Simulation summary

Calculations on ZnMn2Te4 (space group Fd-3m, cubic) with SevenNet-l3i5 (machine-learned potential) yield a mean atomic volume of 27.4 Å³ per atom.
With GFN1-xTB (tight binding), we obtain for NbW3Se8 (space group Pmm2, orthorhombic) (-3% uniaxial strain along [100], other dimensions held) a D(E) averaged from about 0.4 eV below to about 0.4 eV above E_F of 0.306 states/eV per atom, a strain energy E_s of 8.407 meV/atom and a uniaxial stress σ (positive in tension) of -4.967 GPa.
Calculations on a 2D slab of SnSb2S2Te2 (+1% biaxial strain in its plane) with HSE06@PBE (remark: doubtful: the k-points may have missed a band edge, or a crossing of bands) yield an ionisation energy of 5.36 eV.
Calculations on SnMgTe2 (space group R-3m, rhombohedral) with PET-OMat-S (machine-learned potential) (remark: without LO-TO splitting) yield a top zone-centre optical mode of 190 cm-1.
With PBEsol, we obtain for GdCoAgB2 (space group I-4m2, tetragonal) (at 12 GPa) an a-axis lattice constant of 3.623 Å, a c of 8.951 Å, a crystal density of 9.768 g/cm³, an average nearest-neighbor distance of 2.146 Å, a d_min(Ag–first shell) of 2.270 Å and a maximum first-shell Ag–neighbour separation r_max of 2.270 Å.
With PBEsol, we obtain for SnHfSe4 (space group Cmmm, orthorhombic) a D(E) averaged from about 0.2 eV below to about 0.2 eV above E_F of 0.217 states/eV per atom.
Calculations on cubic aluminum monophosphide (+3.38% shear strain between [110] and [001]) with r2SCAN yield a strain energy E_s of 4.897 meV/atom and a σ_shear of 2.259 GPa.
With MACE-MPA-0 (machine-learned potential), we obtain for B2 HfOs (-2% biaxial strain in the (111) plane) (remark: without LO-TO splitting) a top zone-centre optical mode of 156 cm-1.
Calculations on aluminium arsenide (AlAs) (-4.5% biaxial strain in the (110) plane) with PBEsol yield an ε_s of 11.3. As measured, unstrained AlAs (zincblende, F-43m) has a static permittivity of 10.06.
With optB88-vdW, we obtain for CaPdCoP2 (space group I-4m2) (remark: doubtful: it includes the strain energy of another functional's geometry) a formation energy per atom of -0.79 eV/atom.
With rev-vdW-DF2, we obtain for AgLaNCl (space group R3m, rhombohedral) a formation energy per atom of -1.08 eV/atom.
Calculations on a 2D slab of WMoS4 (-2% uniaxial strain along a shortest lattice vector) with revPBE yield an EA of 3.82 eV.
With PET-MAD-S 1.6 (machine-learned potential), we obtain for C11b TaNi2 (at 15 GPa) a lowest zone-center optical phonon frequency (negative if imaginary) of 198.0 cm-1.
With PBE, we obtain for Ta3VO10 (space group P-4, tetragonal) a mean atomic volume of 13.9 Å³ per atom.
Calculations on MgTiO3 (space group R-3c) (at 12 GPa) with MACE-MPA-0 (machine-learned potential) yield a mean atomic volume of 10.0 Å³ per atom. Experimentally, MgTiO3 (R-3) at ambient pressure has a volume of 10.26 Å³/atom (diffraction).
Calculations on Ga3InN4 (space group C2/m, monoclinic) with PBE (remark: without LO-TO splitting) yield a top zone-centre optical mode of 601 cm-1.
With WC, we obtain for CaMg2Bi2 (space group P-3m1, trigonal) a mean atomic volume of 29.9 Å³ per atom. In the lab, it shows a volume of 29.76 Å³/atom (diffraction).
With PBEsol, we obtain for Ga2Se3 (space group P6122) a mean atomic volume of 24.6 Å³ per atom. Experiment gives Ga2Se3 (Cc) a volume of 24.56 Å³/atom (diffraction).
With HSEsol, we obtain for Ga3AlAs4 (space group P3m1, trigonal) a calculated bandgap of 1.12 eV. When Ga0.75Al0.25As (alloy, F-43m) is measured, the band gap is 1.81 eV (film, 300 K, direct, reflectivity).
With PBEsol, we obtain for manganese metastannate (MnSnO3) (space group R3c, rhombohedral) (remark: not the ground state; doubtful) a D(E) averaged from about 0.4 eV below to about 0.4 eV above E_F of 0.102 states/eV per atom and a spin polarisation in the vicinity of the Fermi level of 71.54 %.
With PBEsol, we obtain for WMoGeSi3 (space group Pm, monoclinic) an a-axis lattice constant of 6.454 Å, a unit-cell parameter b of 3.224 Å, a c of 7.912 Å, a crystal density of 8.809 g/cm³, an average nearest-neighbor distance of 2.593 Å and a ∠(a, c) of the conventional cell of 90.01 deg.
Calculations on Sn2Si3Ge5 (space group R3m) (-4.5% uniaxial strain along [1-100]) with RPBE yield a D(E) averaged from about 0.2 eV below to about 0.2 eV above E_F of 0.077 states/eV per atom.
Calculations on Fe2GaSb (space group P21, monoclinic) (-2.4% biaxial strain in the (001) plane) with PBEsol yield a net magnetic moment μ of 0.56 μ_B/atom.
Calculations on kochkarite (PbBi4Te7) (space group P-3m1, trigonal) (+1.6% uniaxial strain along [11-20]) with PBE+D3(BJ) yield a direction-averaged hole mass m_h (harmonic mean) of 0.076 m₀.